Computed values

When gray selenium (Se) is calculated with PET-MAD-S 1.6+D3(BJ) (machine-learned potential) (remark: doubtful: it relaxed to a cell whose proportions differ from the given one's by over 8%), the Hill-averaged shear modulus GH is 7.80 GPa, the Young's modulus (Voigt–Reuss–Hill average) is 19.36 GPa and the relative total energy (P3121 phase taken as zero) is 0.31 meV/atom. As measured, Se (P3221) has a shear modulus of 6.46 GPa (gray) and a Young's modulus of 24 GPa.
When 3C-silicon carbide in F4̄3m (P = 6 GPa) is calculated with MEAM (force field), the average volume per atom is 10.1 A^3/atom. When SiC (F-43m) at ambient pressure is measured, the volume is 10.35 Å³/atom (diffraction).